Calculated properties

formula & symmetry & system & theory & remark & result & measured \\
\hline
rhombohedral Sb2Te3 & R-3m & Cd substituting for Sb, 1 in 14 & r2SCAN meta-GGA & doubtful: it includes the strain energy of another functional's geometry & substitution energy E$_{sub}$ -0.40 eV & - \\
Zr & - & film, in (0001) orientation,, about 13 Å thick, with Nb for the outermost Zr & GGA-PBE & - & work function 4.42 eV & - \\
ordered In$_{0.5}$Ga$_{0.5}$P & P3m1 & neutral vacant Ga site (site 2 of 3), 36-atom cell, from the pure elements & PBE+D3 & doubtful: it includes the strain energy of another functional's geometry & E$_{form}$ 4.43 eV & - \\
ZnSnBi2 & R3m & (11-20) surface, 4.6 Å film & PBE+D3(BJ) & - & VBM depth below vacuum 4.24 eV & - \\
(100) ordered Hf$_{0.5}$Zr$_{0.5}$Se$_{2}$ surface & I$\bar{4}$m2 & 5.3 Å film & GGA-PBE & - & calculated direct band gap 0.880 eV & - \\
(11$\bar{2}$0) ordered Cd$_{0.5}$Hg$_{0.5}$Te surface & R3m & 9.2 Å film & HSE06 hybrid DFT & - & VBM depth below vacuum 5.51 eV & - \\
zinc blende InSb & - & - & PET-OMat-S+D3(BJ) (machine-learned potential) & - & average volume per atom 35.2 Å³/atom & volume = 33.98 Å³/atom (diffraction) \\
TaTiCN & R3m & neutral vacant Ti site, 28-atom cell, from the pure elements & r2SCAN meta-GGA & - & E$_{form}$ 3.83 eV & - \\
GaAlAsSb & Pmm2 & - & GGA-PBE & - & bulk modulus K 54 GPa & - \\
MoSSe & P$\bar{3}$m1 & 2D slab, 1 layer & vdW-DF-cx & doubtful & electron affinity 4.49 eV & - \\
(100) Al$_{6}$In surface & C2/m & 9.4 Å film & GGA-PBEsol & - & DOS near E$_{F}$ (about ±0.2 eV) 0.513 states/eV per atom & - \\
Hf$_{3}$S$_{2}$Se$_{2}$Te$_{2}$ & C2/m & 2D slab, 2 layers & rev-vdW-DF2 & doubtful: the average over energy may be far from the value at the Fermi level itself, and can even change the other way & DOS near E$_{F}$ (about ±0.2 eV) 0.088 states/eV per atom & - \\
Li3Pb & Fm-3m & - & GGA-PBEsol & - & DOS near E$_{F}$ (about ±0.4 eV) 0.332 states/eV per atom & - \\
CrB-type SrSi & Cmcm & - & GGA-PBE & - & DOS near E$_{F}$ (about ±0.2 eV) 0.377 states/eV per atom & - \\
(110) zinc blende CdTe surface & F$\bar{4}$3m & 13.8 Å film & GGA-PBEsol & - & surface energy 0.27 J m-2 & - \\
(001) tetragonal WSi$_{2}$ surface & I4/mmm & 7.8 Å film & GGA-PBE & doubtful: it includes the strain energy of another functional's geometry & surface energy 2.45 J m-2 & - \\
TiHfW$_{2}$O$_{8}$ & Pmmm & - & r2SCAN meta-GGA & - & average volume per atom 11.4 Å³/atom & - \\
PbCsBrCl$_{2}$ & Pmn2$_{1}$ & - & MS2 & doubtful: it includes the strain energy of another functional's geometry & ΔH$_{f}$ -1.52 eV atom⁻¹ & - \\
(100) BSbO$_{4}$ surface & I$\bar{4}$ & 9.6 Å film & DFT-LDA & - & VBM depth below vacuum 6.81 eV & - \\
WVC & P3m1 & - & PET-OMat-S (machine-learned potential) & - & average volume per atom 11.8 Å³/atom & - \\
AlGaScN$_{3}$ & P3m1 & - & MACE-MPA-0 (machine-learned potential) & - & bulk modulus K 160 GPa & - \\
HfCrCN & Cm & - & GGA-PBE & - & max. atomic spin moment m$_{s}$ 1.964 Bohr magnetons & - \\
Cd2Al4S7O & R3m & - & DFT-LDA & doubtful: it includes the strain energy of another functional's geometry & energy relative to the composition-weighted average of CdAl$_{2}$O$_{4}$ and CdAl$_{2}$S$_{4}$ in their Fd$\bar{3}$m forms 86.08 meV/atom & - \\
Co$_{8}$FeSe$_{8}$ & Fm$\bar{3}$m & - & r2SCAN meta-GGA & - & DOS near E$_{F}$ (about ±0.4 eV) 0.523 states/eV per atom & - \\